Computed values

crystal & symmetry & functional & computed bandgap [eV] & lab value \\
\hline
InSnF$_{3}$ & Cm, No. 8 & HSE06 & 2.47 & - \\
Ga$_{2}$AlN$_{3}$ & Cmc2$_{1}$, No. 36 & r²SCAN & 3.20 & Ga2AlN3 (alloy, P63mc): band gap = 4.09 eV (film, photoluminescence peak) \\
AgBiSBr$_{2}$ & Cmcm, No. 63 & HSE06 & 1.35 & - \\
RbTlGeS$_{3}$ & C2/m, No. 12 & HSE06 & 2.55 & - \\
Li$_{4}$WO$_{5}$ & I4, No. 79 & r²SCAN & 3.68 & Li4WO5 (P-1): optical gap = 4.12 eV (powder, absorption onset in UV-Vis diffuse reflectance) \\
C$_{6}$H$_{14}$N$_{4}$ & C2/c, No. 15 & r²SCAN+rVV10 & 3.32 & - \\
ordered Sb$_{2}$Se$_{1.5}$S$_{1.5}$ & Pmc2$_{1}$, No. 26 & HSE06 & 1.49 & Sb2Se1.5S1.5 (alloy, Pnma): band gap = 1.33 eV (nanostructure, optical absorption) \\
CaV$_{2}$O$_{6}$ & Pbcn, No. 60 & HSE06 & 3.90 & - \\
BaGdCuO2(BO3) & P4bm & r²SCAN & 0.57 & - \\
L12 TiRh$_{3}$ & - & r²SCAN & 0.00 & band gap = 0 eV (a metal, no gap) \\
RbNa$_{2}$YI$_{6}$ & R3, No. 146 & HSE06 & 4.50 & - \\
Y$_{2}$CSe & R$\bar{3}$m, No. 166 & HSE06 & 0.37 & - \\